First-principles data

monoclinic lanthanum lutetium sulfide LaLuS$_{3}$ (P2$_{1}$/m, no. 11) by DFT-PBE → theoretical minimum vertical band gap 1.893 eV
rutile ruthenium oxide, (100) surface, 6.7 Å thick by DFT-r2SCAN (remark: doubtful: it includes the strain energy of another functional's geometry) → surface energy per unit area 1.8 J m⁻²
orthorhombic ordered Zr$_{0.5}$Ti$_{0.5}$Si (Pmn2$_{1}$, no. 31), (100) surface, 5.6 Å thick by DFT-PBE → surface energy per unit area 1.8 J m⁻²
3R-tantalum(IV) sulfide, nanosheet, thickness of 2 layers by DFT (LDA) → work function Φ 6.2 eV [experimental value: TaS2 (P63/mmc): work function = 5.6 eV]
monoclinic ordered Ge$_{0.25}$Si$_{0.75}$ (C2/m, no. 12), neutral missing Si atom (v$_{Si}$) (next to 2 Ge and 2 Si), 32-atom simulation cell, Ge-rich chemical potentials by PET-MAD-S 1.6 (machine-learned potential) → energy of formation 3.6 eV
tetragonal TiZrCN (P4mm, no. 99), Cl replacing C (Cl$_{C}$) (next to 5 Ti and 1 Zr), 1-in-8 replacement by DFT-r2SCAN → unit cell dimension a 3.214 Å, lattice parameter c 9.028 Å, mean distance between the dopant and its 6 nearest neighbours 2.477 Å, ΔV$_{atom}$/V$_{atom}$ 2.752 %
wurtzite magnesium telluride (P6$_{3}$mc, no. 186), (10$\bar{1}$0) surface, 12.0 Å thick by DFT-PBE → ionization potential (IP) 5.8 eV
hexagonal Laves phase HfAl$_{2}$, (10$\bar{1}$0) surface, 13.6 Å thick by DFT-PBE → density of states within about 0.2 eV of the Fermi energy 0.466 states/eV per atom
orthorhombic ordered NbPSe$_{0.5}$S$_{0.5}$ (Imm2, no. 44) by RPBE → density of states within about 0.4 eV of the Fermi energy 0.507 states/eV per atom
WMoTe4 (C2/m) by HSE06@PBE → theoretical minimum vertical band gap 1.338 eV
α-PbO2-type SnO2 (Pbcn) by DFT-r2SCAN → cell volume per atom 12 Å^3/atom [experimental value: SnO2 (P42/mnm): volume = 11.91 Å³/atom (diffraction)]
MoSSe, neutral Se antisite on the S site (Se$_{S}$) in a sheet, supercell of 36 atoms by GFN1-xTB (tight binding) → theoretical maximum gap around the Fermi energy 1.259 eV, theoretical E$_{gap}$ (HOMO-LUMO) 1.259 eV
rhombohedral ordered Cd$_{0.5}$Zn$_{0.5}$Te (R3m, no. 160), (11$\bar{2}$0) surface, 9.0 Å thick by DFT-PBE → ionization potential (IP) 5.3 eV
trigonal Sn$_{2}$GeSe$_{6}$ (P$\bar{3}$m1, no. 164), Sb replacing Sn (Sb$_{Sn}$), 1-in-8 replacement by rev-vdW-DF2 (remark: doubtful: the average over energy may be far from the value at the Fermi level itself, and can even change the other way) → density of states within about 0.4 eV of the Fermi energy 0.274 states/eV per atom
tetragonal zirconium oxide, (100) surface, 3.6 Å thick by vdW-DF-cx (remark: doubtful: it includes the strain energy of another functional's geometry) → surface energy per unit area 1.1 J m⁻² [experimental value: ZrO2 (tetragonal, P42/nmc): mean surface energy = 0.9 J/m² (nanostructure, surface enthalpy, nanocrystalline samples, area from XRD crystallite size, oxide melt solution calorimetry)]
monoclinic Pd$_{3}$PtGe$_{2}$Si$_{2}$ (Cm, no. 8) by MACE-MPA-0 (machine-learned potential) → cell volume per atom 16 Å^3/atom